Formula  expt.  Method  Remark  E_Hill [GPa]  C11 [GPa]  C12 [GPa]  Poisson's ratio (Voigt–Reuss–Hill average)  Polycrystalline P-wave velocity [km s⁻¹]  Debye temperature (elastic) [K]
zinc-blende gallium antimonide  Young's modulus = 85 GPa (polycrystal, 298 K), C11 = 88.42 GPa (zincblende, 298 K), C12 = 41.43 GPa (zinc blende), Poisson's ratio = 0.3 (sphalerite), longitudinal speed of sound = 4.26 km/s (298 K), Debye temperature = 269 K (from the low-temperature elastic constants, on a single crystal)  PBE+D4  doubtful: the k-mesh, or the interpolation on it, may be too coarse  70.31  71.65  32.17  0.241  3.860  243.6